Computed values

At the DFT-HSE06 level, rhombohedral SnRbAs in R3m, No. 160 shows a calculated band gap of 0.86 eV.

Experimentally, unstrained Ge (Fd-3m) has a volume of 22.64 Å³/atom (298 K, diffraction). According to GFN1-xTB (tight binding), hexagonal-diamond Ge in P63/mmc (+2.4% biaxial strain in the (11-20) plane) has a volume of 25.1 Å³/atom.

At the PET-OMat-S (machine-learned potential) level, Al6PAs3Sb2 in P-4m2 shows an energy of formation of -0.36 eV/atom.

At the DFT (LDA) level, hexagonal Pt5W in P-62m, No. 189 (pressure: 1.5 GPa) shows a volume of 14.6 Å³/atom.

According to DFT-PBEsol, monoclinic InAu4Ag2 in Cm, No. 8 has a bulk modulus of 139 GPa.

At the DFT-HSE06 level, rhombohedral Zn4BeS3Te2 in R3m, No. 160 (biaxial ε∥ = +1%, (10-10) plane) shows a lattice constant c of 49.45 Å, a density of 4.581 g/cm³, a mean distance to the nearest neighbour of 2.395 Å, a shortest distance from Zn to its first shell of neighbours of 2.338 Å, a longest distance from Zn to its first shell of neighbours of 2.628 Å and a strain normal to the (10-10) plane of -0.810 %.

At the BLYP+D3(BJ) level, CaGaH5 in P21 (+2% biaxial strain in the (001) plane) shows an energy relative to the unstrained cell of 2.126 meV/atom and a mean in-plane stress, positive in tension of 1.622 GPa.

According to LAK, tetragonal B2NP in P-4m2, No. 115 (biaxial ε∥ = +1.6%, (001) plane) has a hole mass (harmonic mean over directions) of 0.306 m_e, an energy relative to the unstrained cell of 6.758 meV/atom and a mean in-plane stress, positive in tension of 7.712 GPa.

According to DFT-PBEsol, NaIrSe2 in R-3m (remark: doubtful) has a static permittivity of 16.4.

At the DFT-r2SCAN level, La2AgP2O in C2/m shows a hole mass (harmonic mean over directions) of 0.611 m_e.

At the DFT-r2SCAN level, tetragonal Al2GaFe3 in P4/mmm, No. 123 (biaxial ε∥ = -2.4%, (001) plane) (remark: doubtful: it relaxed to a cell whose proportions differ from the given one's by over 8%) shows a density of states within about 0.2 eV of the Fermi level of 0.992 states/eV per atom, a spin polarisation near the Fermi level of -67.19 %, a largest spin moment on one atom of 2.251 μB, an energy relative to the unstrained cell of 48.69 meV/atom and a mean in-plane stress, positive in tension of -10.49 GPa.

According to r2SCAN+SOC, rock-salt TiC in Fm-3m, No. 225 has a calculated band gap of 0.00 eV.